Simulation summary

With DFT-PBEsol, we obtain for TiNbC<sub>2</sub> (11-20) (space group R-3m) (7.7 Å film) an average DOS within approximately ±0.2 eV of the Fermi level of 0.339 states/eV per atom. With PET-OMAD-S (machine-learned potential), we obtain for Ge2Se3S (space group Cm) (remark: doubtful: it includes the strain energy of another functional's geometry) a formation energy of -0.22 eV atom⁻¹. With vdW-DF2, we obtain for Cd<sub>2</sub>HfTiO<sub>6</sub> (space group R3) a formation energy of -2.72 eV atom⁻¹. With DFT-r2SCAN, we obtain for a neutral Si interstitial in GeSi5 (space group P-1) (24-atom cell, Si-rich) (remark: doubtful: it includes the strain energy of another functional's geometry) a ΔE<sub>f</sub> of 3.88 eV. With DFT-PBE, we obtain for a neutral vacant Mg site (site 2 of 2) in Mg<sub>2</sub>GeSiN<sub>4</sub> (space group Pc) (32-atom cell) a net magnetic moment of the simulation cell (spin only) of 2 Bohr magnetons and a largest local spin magnetic moment μ<sub>spin</sub> of 0.300 Bohr magnetons. As measured, TiC (Fm-3m) has a mean surface energy of 1.19 J/m² (polycrystal). Calculations on B1 titanium monocarbide (001) (12.9 Å film) with DFT (LDA) (remark: doubtful: it includes the strain energy of another functional's geometry) yield a γ<sub>surf</sub> of 2.07 J m⁻². With DFT-PBEsol, we obtain for the (110) surface of AgCu2Al3 (space group P2/m) (4.8 Å film) a γ<sub>surf</sub> of 0.90 J m⁻². With DFT-PBE, we obtain for Cd<sub>3</sub>Hg<sub>3</sub>S<sub>3</sub>TeSe<sub>2</sub> (10-10) (space group P31m) (19.3 Å film) a calculated E<sub>g</sub>^dir of 0.460 eV. With PBEsol+D3, we obtain for In<sub>3</sub>Al<sub>2</sub>GaN<sub>6</sub> (space group Cm) a calculated VBM–CBM gap of 0.74 eV. With revPBE, we obtain for a (11-20) thin film of CrNbC<sub>2</sub> (about 7 Å thick (on the ordered crystal's own axes), with Hf for the outermost Cr) (remark: doubtful) an average DOS within approximately ±0.2 eV of the Fermi level of 0.555 states/eV per atom. With PET-OMat-S (machine-learned potential), we obtain for PdNiGe<sub>2</sub> (010) (space group P2<sub>1</sub>/m) (3.6 Å film) a γ<sub>surf</sub> of 0.91 J m⁻². Calculations on a 2D slab of InGaSSe (space group R3m) (1 layer) with PET-OMAD-S+D3(BJ) (machine-learned potential) yield a formation energy of -0.43 eV atom⁻¹. Calculations on ZrWTi<sub>2</sub>C<sub>4</sub> (space group R-3m) with PET-OMat-S (machine-learned potential) yield a lowest zone-center optical phonon frequency (negative if imaginary) of 88.88 1/cm. Measurements on SiO2 (phase not stated) find a mean surface energy of 0.287 J/m² (surface free energy in vacuo). Calculations on the (100) surface of alpha-cristobalite SiO2 (space group P41212) (7.6 Å film) with DFT-PBEsol yield a γ<sub>surf</sub> of 0.49 J m⁻². Measurements on CdCr2S4 (spinel, Fd-3m) find an optical gap of 1.6 eV (300 K, approximate). Calculations on CdCr<sub>2</sub>S<sub>4</sub> (cadmium chromium sulfide) (space group I4<sub>1</sub>/amd) with DFT-PBE yield a calculated width of the largest electronic gap close to E<sub>F</sub> of 0.512 eV and a calculated E<sub>gap</sub> (HOMO-LUMO) of 0.512 eV. As measured, LaGa2 (P6/mmm) has a formation enthalpy of -208 kJ/mol (give or take 0.025, by direct synthesis calorimetry). With MS2, we obtain for LaGa<sub>2</sub> (space group P6/mmm) (remark: doubtful: it includes the strain energy of another functional's geometry) a formation energy of -0.76 eV atom⁻¹. With PBE+D3, we obtain for the (010) surface of CdAs (space group Pbca) (3.9 Å film) an ionization potential (IP) of 4.47 eV. Calculations on TiVO<sub>4</sub> (100) (space group Cmmm) (12.9 Å film) with DFT-PBE (remark: doubtful: it includes the strain energy of another functional's geometry) yield a γ<sub>surf</sub> of 0.25 J m⁻². Calculations on HfTiN (010) (space group Cmmm) (15.0 Å film) with DFT-PBE yield an average DOS within approximately ±0.2 eV of the Fermi level of 0.749 states/eV per atom. Calculations on InAlSbAs (space group P3m1) with r²SCAN+D3(BJ)-ATM yield an average volume per atom of 28.5 Å^3/atom. Calculations on the (11-20) surface of SnGe4Si (space group P3m1) (4.1 Å film, hydrogen-capped) with rev-vdW-DF2 yield an EA of 3.43 eV. Calculations on a neutral Se antisite on the Sb site in a sheet of ScSbSeTe<sub>2</sub> (35-atom cell) with DFT-PBE (remark: doubtful) yield a work function φ of 5.69 eV. Calculations on ZrTiN<sub>2</sub> (10-10) (space group R-3m) (5.4 Å film) with DFT-PBE yield a γ<sub>surf</sub> of 2.49 J m⁻². Calculations on the (100) surface of HfTiO4 (space group I-4m2) (5.8 Å film) with DFT-PBEsol yield a γ<sub>surf</sub> of 0.86 J m⁻². Calculations on a 2D slab of Sb<sub>6</sub>Se<sub>2</sub>Te<sub>7</sub> (space group C2/m) (2 layers) with DFT (LDA) yield an EA of 4.71 eV. Calculations on a 2D slab of MoSSe (space group P-3m1) (2 layers) with HSE06@PBE yield an EA of 3.33 eV. Calculations on Fe<sub>2</sub>Ni<sub>3</sub> (100) (space group C2/m) (10.8 Å film) with DFT-PBE yield a magnetization M of 1.48 μB per atom. With DFT-PBEsol, we obtain for a neutral vacant Nb site in TaNbC<sub>2</sub> (space group Pmm2) (32-atom cell, from the pure elements) a ΔE<sub>f</sub> of 4.44 eV. With DFT-r2SCAN, we obtain for PtNiSi (100) (space group I-4m2) (3.9 Å film) a work function φ of 5.21 eV. With MACE-MPA-0 (machine-learned potential), we obtain for SnSiO<sub>4</sub> (space group Pc) a Voigt–Reuss–Hill shear modulus of 18.00 GPa, an aggregate Young's modulus Y (VRH) of 42.13 GPa and a Poisson's ratio (Voigt–Reuss–Hill average) of 0.171. Calculations on PtCoGeSi (110) (space group P4mm) (7.0 Å film) with DFT-PBEsol yield a work function φ of 4.96 eV. Calculations on a neutral Ga-on-Zr antisite in Zr2Ga (space group I4/mcm) (24-atom cell) with DFT-r2SCAN yield an average DOS within approximately ±0.4 eV of the Fermi level of 0.866 states/eV per atom.